Cd3Mg3S2Se4 in P3m1 by GGA-PBEsol -> frequency of the lowest Γ-point optical mode (negative values denote imaginary frequencies) 23.21 cm⁻¹
NbAgCo4 in F-43m by GGA-PBEsol -> frequency of the lowest Γ-point optical mode (negative values denote imaginary frequencies) 136.8 cm⁻¹
HfCu3 in Pm-3m by rVV10 -> frequency of the lowest Γ-point optical mode (negative values denote imaginary frequencies) 69.69 cm⁻¹
Au3Cu in Pm-3m, applied [110]–[001] shear of +2.4% by GGA-PBEsol -> frequency of the lowest Γ-point optical mode (negative values denote imaginary frequencies) 82.91 cm⁻¹
LiTlTiF6 in P312 by PET-OMat-S (machine-learned potential) -> frequency of the lowest Γ-point optical mode (negative values denote imaginary frequencies) 44.94 cm⁻¹
Ni2In2Sb in P-3m1 by MACE-MPA-0 (machine-learned potential) -> frequency of the lowest Γ-point optical mode (negative values denote imaginary frequencies) 86.22 cm⁻¹
HfFeIrIn in F-43m by HSE06 -> frequency of the lowest Γ-point optical mode (negative values denote imaginary frequencies) 164.9 cm⁻¹
TaNi5Al4 in P4/mmm by r²SCAN -> frequency of the lowest Γ-point optical mode (negative values denote imaginary frequencies) 81.03 cm⁻¹
Ga3Al2N2P3 in R3m by r²SCAN (remark: doubtful: differences from other cells or methods may come from unequal k-meshes, smearings or other settings) -> frequency of the lowest Γ-point optical mode (negative values denote imaginary frequencies) 60.88 cm⁻¹
MgFeF6 in R-3, +2.4% biaxial strain in the (0001) plane by r²SCAN -> frequency of the lowest Γ-point optical mode (negative values denote imaginary frequencies) -661.4 cm⁻¹
ZnO in P3m1, under biaxial strain of +1.2% in the (0001) plane by GGA-PBEsol -> frequency of the lowest Γ-point optical mode (negative values denote imaginary frequencies) 56.62 cm⁻¹
AgGaSe2 in Pmn21 by GGA-PBEsol -> frequency of the lowest Γ-point optical mode (negative values denote imaginary frequencies) 19.42 cm⁻¹, direction-averaged lattice contribution to the thermal conductivity at 300 K 0.774 W/m·K, isotopically pure lattice thermal conductivity κ_pure at 300 K, averaged over x, y and z 0.777 W/m·K; vs experiment: AgGaSe2 (I-42d): thermal conductivity 1.2 W/(m K) (295 K)
YInCu2Te4 in P2/m by PET-OMat-S (machine-learned potential) -> frequency of the lowest Γ-point optical mode (negative values denote imaginary frequencies) 34.84 cm⁻¹
Ga3B4P7 in I-4m2, biaxially strained by -3% in the (100) plane, cell otherwise fixed by r²SCAN -> frequency of the lowest Γ-point optical mode (negative values denote imaginary frequencies) 84.80 cm⁻¹
ordered In0.5Al0.5P0.25As0.75 in P-4m2, under biaxial strain of -1% in the (110) plane by PET-MAD-S 1.6+D3(BJ) (machine-learned potential) -> frequency of the lowest Γ-point optical mode (negative values denote imaginary frequencies) 58.95 cm⁻¹
In3AlAs2P2 in P3m1 by r²SCAN -> frequency of the lowest Γ-point optical mode (negative values denote imaginary frequencies) 42.81 cm⁻¹